First-principles data

* FeNi2Te4 (space group C2/m, No. 12): DFT (PBEsol) lowest optical phonon at the zone centre (negative if imaginary) 57.68 cm⁻¹
* AsB3PSb (space group P3m1, No. 156): RPA@r2SCAN energy of formation 0.0 eV per atom
* Pb2Y (space group P21/m, No. 11): r2SCAN meta-GGA volume 29 Å³ per atom [measured: Pb2Y (Cmcm): volume = 27.77 Å³/atom (diffraction)]
* Al2In2P3Sb (space group Cm, No. 8), at the lattice parameters of In2Al2As3Sb: DFT (PBEsol) lowest optical phonon at the zone centre (negative if imaginary) 56.79 cm⁻¹
* V10CuAg (space group C2/m): DFT (PBEsol) transverse speed of sound in a polycrystal 3.056 km/s, elastic Debye temperature 433.0 K
* GaMn3 (space group Fm-3m, No. 225): vdW-DF-cx (remark: not the ground state; doubtful: it includes the strain energy of another functional's geometry) energy of formation 0.3 eV per atom
* AgH2K (space group C2/m, No. 12): DFT (PBEsol) lowest optical phonon at the zone centre (negative if imaginary) 36.18 cm⁻¹
* BeS2Zn (space group P-4m2, No. 115): optB88-vdW elastic Debye temperature 473.1 K